Calculated properties

BaZn2O3 in Cmc21; r2SCAN; high-frequency dielectric constant ε_∞ (r2SCAN) 3.99
CaMgIn in P-62m; PBEsol; calculated bandgap energy 0.00 eV
Ba2AuBi in Fm-3m; HSE06; calculated bandgap energy 0.75 eV
Y2O3 in Ia-3, temperature: 300, grain: 20; Boltzmann equation in PET-MAD, on a structure that the potential relaxed and DFT didn't; mean LTC at 300 K (phonon Boltzmann equation, machine-learned force field) 12.30 W/(m K); κ_L along the highest-κ_L direction (BTE, MLIP, 300 K) 12.30 W/(m K); smallest eigenvalue of κ_lat (ML potential, phonon BTE, T = 300 K) 12.3 W/(m K); κ_ph anisotropy ratio (max/min, 300 K, MLFF + BTE) 1.00; average lattice thermal conductivity without isotope scattering at 300 K from the Boltzmann transport equation with a machine-learned interatomic potential 12.30 W/(m K); average phonon linewidth-to-frequency ratio at 300 K from the Boltzmann transport equation with a machine-learned interatomic potential 1.4 %; vs measured: thermal conductivity = 13.4 W/(m K) (single crystal, undoped)
YSi2 in P6/mmm; r2SCAN+rVV10; atomic volume 18.9 Å³/atom; vs measured: volume = 17.71 Å³/atom (diffraction)
Mg2ZnTeO6 in P-1; r2SCAN; atomic volume 11.2 Å³/atom
PdBe4Zn in P63mc; r2SCAN; atomic volume 9.7 Å³/atom
NaMg2Pd2Pt in P4/mmm, wavelength: 633, thickness: 10; r2SCAN, from the optical spectrum; ω_p,intra 6.11 eV